Simulation summary

When a sheet of HfSTe (bilayer, one layer rotated by 180°, Te directly above S) is calculated with MS2, the D(E) averaged from about 0.2 eV below to about 0.2 eV above EF is 0.197 states/eV per atom.
We ran DFT-r2SCAN on monoclinic CdMg3Se2S2 [Cm, No. 8] (superlattice period 1 + 1) and found that its calculated Eg is 2.8 eV.
We ran DFT-r2SCAN on rhombohedral KTlTeCl6 [R-3m, No. 166] (superlattice period 2 + 2) and found that its formation energy is -1.2 eV per atom.
We ran PBE+D3(BJ) on a sheet of WSSe (parallel bilayer, S-on-Se stacking) (remark: doubtful) and found that its E_vac − E_VBM is 4.4 eV.
When Ir (iridium) is calculated with DFT-r2SCAN, the D(E) averaged from about 0.4 eV below to about 0.4 eV above EF is 0.913 states/eV per atom, the directionally averaged bare plasma frequency is 10.69 eV and the ρ × λ (directional average) is 3.747 10⁻¹⁶ Ω m². Measurements on Ir (Fm-3m) find a product of resistivity and mean free path of 3.8 10⁻¹⁶ Ω m² (film, 295 K, by Fuchs' model, Fuchs-Sondheimer fit of resistivity against thickness).
We ran DFT (LDA) on a sheet of GeSb2Se4 (bilayer, one layer rotated by 180°, Se directly above Sb) and found that its bilayer E_bind per unit area is 0.272 J/m^2.
When Ta2Nb2CN2 [I-4m2] (1 + 1 superlattice) is calculated with PET-OMat-S (machine-learned potential), the second-order elastic constant C44 is 151.6 GPa and the largest normal-mode wavenumber at the simulation cell's Brillouin-zone center is 650.7 cm⁻¹.
We ran SevenNet-0 (machine-learned potential) on Zr4S4SeTe3 [Cm] and found that its K0 is 25 GPa.
We ran SCAN on SnPbGeSi [P-4m2] (2 + 2 superlattice) (remark: doubtful: the k-mesh, or the interpolation on it, may be too coarse) and found that its D(E) averaged from about 0.4 eV below to about 0.4 eV above EF is 0.081 states/eV per atom.
We ran DFT-PBEsol on In3AlPNSb2 [Pmm2] (1 + 1 superlattice) and found that its V/N is 25 Å^3/atom.
When tetragonal In2GaSb3 [I-4m2, No. 119] is calculated with DFT (LDA), the V/N is 31 Å^3/atom.
When rhombohedral KNaLi2Cl2I2 [R3m, No. 160] (superlattice period 1 + 1) is calculated with r2SCAN+D3(BJ), the electron band mass is 0.43 m₀.
When trigonal YAl2SiGe [P-3m1, No. 164] (superlattice period 2 + 2) is calculated with DFT-PBEsol, the ρ_calc is 4.052 g cm⁻³, the ⟨dNN⟩ is 2.593 angstrom, the unit cell dimension a is 4.205 angstrom, the c-axis length is 13.04 angstrom, the avg. distance from Ge to its 4 NNs is 2.532 angstrom and the avg. distance from Si to its 4 NNs is 2.499 angstrom.
We ran DFT-PBE on hexagonal Mg2AuAgZn2 [P-6m2, No. 187] and found that its D(E) averaged from about 0.4 eV below to about 0.4 eV above EF is 0.278 states/eV per atom.
When monoclinic Na6ZnAlSn [Cm, No. 8] (superlattice period 1 + 1) is calculated with DFT-PBE, the formation energy is 0.0 eV per atom.
When tetragonal TaTiCo4Al2 [P4/mmm, No. 123] (superlattice period 1 + 1) is calculated with PET-OMat-S (machine-learned potential), the formation energy is -0.5 eV per atom.
When a sheet of GaSb (gallium(III) antimonide) (parallel bilayer, Sb-on-Ga stacking) is calculated with r2SCAN+D3(BJ), the WF is 4.4 eV.
We ran DFT-PBEsol on rhombohedral Ca3La3Pb2 [R-3m, No. 166] (superlattice period 1 + 1) and found that its Debye temperature from elastic constants is 206.2 K.
When orthorhombic HfGeSi [F222, No. 22] is calculated with WC, the D(E) averaged from about 0.4 eV below to about 0.4 eV above EF is 0.324 states/eV per atom.
We ran SevenNet-l3i5 (machine-learned potential) on Zn2AlInP2S2 [R3m] (2 + 2 superlattice) and found that its formation energy is -0.6 eV per atom.
When orthorhombic PbSi2Ge3 [Imm2, No. 44] is calculated with DFT (LDA), the D(E) averaged from about 0.4 eV below to about 0.4 eV above EF is 0.062 states/eV per atom, the Hill shear modulus is 48.31 GPa, the aggregate Young's modulus Y (VRH) is 117.9 GPa, the largest normal-mode wavenumber at the simulation cell's Brillouin-zone center is 402.4 cm⁻¹, the Poisson's ratio (Voigt–Reuss–Hill average) is 0.220 and the longitudinal sound speed in the polycrystalline material is 4.823 km s⁻¹.
We ran DFT-PBE on NiAs-type chromium(II) telluride and found that its D(E) averaged from about 0.4 eV below to about 0.4 eV above EF is 0.669 states/eV per atom, its DOS spin polarization near EF is 33.35 % and its largest on-site spin moment is 3.034 Bohr magnetons. When it is measured, the ordered moment is 2.45 μB (NiAs type, for Cr).
When monoclinic Sn2Ge2SSe3 [Pm, No. 6] (superlattice period 4 + 4) is calculated with rev-vdW-DF2, the hole conductivity effective mass (directional harmonic mean) is 0.242 m₀.
When tetragonal ordered Sc0.5Al0.5N [P4/mmm, No. 123] is calculated with DFT-PBE, the ρ_calc is 4.066 g cm⁻³, the ⟨dNN⟩ is 2.166 angstrom, the unit cell dimension a is 3.063 angstrom, the c-axis length is 4.351 angstrom and the avg. distance from Al to its 6 NNs is 2.169 angstrom.
We ran DFT-PBEsol on tetragonal Rb4KNaAu2O2 [P4/mmm, No. 123] (superlattice period 2 + 2) and found that its ρ_calc is 4.653 g cm⁻³, its ⟨dNN⟩ is 2.783 angstrom, its unit cell dimension a is 5.552 angstrom, its c-axis length is 19.21 angstrom, its avg. distance from K to its 2 NNs is 2.582 angstrom and its avg. distance from Na to its 2 NNs is 2.221 angstrom.
When NbWSe2Te2 [P3m1] is calculated with r2SCAN+rVV10 (remark: doubtful), the D(E) averaged from about 0.4 eV below to about 0.4 eV above EF is 0.419 states/eV per atom.
We ran DFT-PBE on rhombohedral In2GaAlO6 [R3, No. 146] and found that its electron band mass is 0.22 m₀.
When Ag5CuInSn [Pm] (2 + 2 superlattice) is calculated with PET-MAD-S 1.6 (machine-learned potential), the V/N is 18 Å^3/atom.
We ran DFT-PBEsol on cubic HfCd2 [Fd-3m, No. 227] (remark: doubtful: the average over energy may be far from the value at the Fermi level itself, and can even change the other way) and found that its D(E) averaged from about 0.4 eV below to about 0.4 eV above EF is 0.964 states/eV per atom.
We ran PET-MAD-S 1.6 (machine-learned potential) on trigonal ordered Sn0.125Ge0.125Si0.75 [P3m1, No. 156] (superlattice period 1 + 1) and found that its V/N is 22 Å^3/atom.
We ran optB88-vdW on a sheet of WS2 (tungsten(IV) sulfide) (bilayer, one layer rotated by 180°, S directly above W) and found that its calculated smallest valence-to-conduction band gap at the same k-point is 1.882 eV.
We ran DFT-PBEsol on orthorhombic PbSiCSn [Pmn2_1, No. 31] and found that its unit cell dimension a is 3.179 angstrom, its b-axis length is 9.484 angstrom, its c-axis length is 5.281 angstrom, its ρ_calc is 7.635 g cm⁻³, its ⟨dNN⟩ is 2.281 angstrom and its avg. distance from Pb to its 8 NNs is 3.197 angstrom.